Computed values

crystal; symmetry; method; remark; highest zone-center phonon [cm-1]; expt.
TeO2; P2_12_12_1, #19; r2SCAN+rVV10; without LO-TO splitting; 812; TeO2 (alpha-TeO2 tetragonal, P41212): highest zone-centre phonon 784 cm⁻¹ (single crystal, polarized Raman)
LiSr3SbO6; R-3c, #167; r2SCAN; without LO-TO splitting; 672; -
Lu2TaReN6; Pc, #7; r2SCAN+rVV10; without LO-TO splitting; 945; -
Pb(HCO2)(OH); P-1, #2; r2SCAN; without LO-TO splitting; 3732; -
RbNaMg2F6; Cmcm, #63; r2SCAN; without LO-TO splitting; 508; -
AlVO4; Cmcm, #63; r2SCAN+rVV10; without LO-TO splitting; 990; -
B1 TlCl; -; r2SCAN+rVV10; without LO-TO splitting; 85; TlCl (Pm-3m): zone-centre TO phonon 63.7 cm⁻¹ (single crystal, 298 K)
KNaSe3; Cmc2_1, #36; r2SCAN+rVV10; without LO-TO splitting; 255; -